DFT results

compound & symmetry & system & expt. & method & remark & result \\
\hline
C5MoSi2Ta2 & #156 & P3m1 site ordering, fraction of unlike pairs = 0% & - & r2SCAN & - & DOS within ~0.4 eV of E_F 0.344 states/eV per atom; ΔE relative to the P3m1 ordered structure (43% unlike pairs) -98.37 meV/atom \\
Fe2Mn3Pd & #156 & lattice parameters set to Mn3Fe2Ni values & - & PET-OMat-S (machine-learned potential) & - & bulk modulus 212 GPa \\
La2AlLuO6 & Pm & - & - & PBEsol & doubtful & hole effective mass (harmonic mean over directions) 2.004 m₀ \\
Cr4N & #221 & - & - & SevenNet-0 (machine-learned potential) & - & polycrystalline P-wave velocity 8.140 km s⁻¹; polycrystalline shear wave velocity 3.276 km s⁻¹; θ_D from the mean sound velocity 497.7 K \\
1T-TiTe2 & P-3m1 & -1% uniaxial strain along [11-20] & unstrained TiTe2 (P-3m1): volume = 26.76 Å³/atom (diffraction) & HSE06+D3(BJ) & - & average volume per atom 24.3 Å³ per atom \\
Ta5AlC2 & P-6m2 & - & - & HSE06 & doubtful: it includes the strain energy of another functional's geometry & formation enthalpy -0.56 eV per atom \\
Au3Bi3Te5Se & Cm & - & - & r2SCAN & - & VRH Poisson's ratio 0.329; polycrystalline P-wave velocity 2.144 km s⁻¹; polycrystalline shear wave velocity 1.083 km s⁻¹; θ_D from the mean sound velocity 114.9 K \\
CoGe2Hf & #129 & - & - & PBEsol & - & C33 200.9 GPa; C44 103.2 GPa; VRH Poisson's ratio 0.256; polycrystalline P-wave velocity 4.985 km s⁻¹; polycrystalline shear wave velocity 2.855 km s⁻¹; θ_D from the mean sound velocity 380.2 K \\
FeIn2SnO6 & R3 & - & - & r2SCAN & doubtful: the run may have ended in a false, metastable or unconverged electronic or spin state & net spin moment 0.41 μB/atom \\
Ge5Si2 & #160 & at a pressure of 6 GPa & - & r2SCAN & - & (V − V_0)/V_0 -6.303 % \\
Mo4SSnTe9 & #8 & - & - & r2SCAN+rVV10 & - & average volume per atom 27.0 Å³ per atom \\
Cu5Zn4In & P4/mmm & +1.6% uniaxial strain along [110] & - & r2SCAN & - & unit-cell edge length a 3.053 Å; c lattice constant 14.31 Å; mass density 8.641 g/cm^3; avg. NN distance r_NN 2.558 Å; minimum first-shell coordination distance d_min of In 2.772 Å; maximum first-shell In–neighbour separation r_max 3.080 Å \\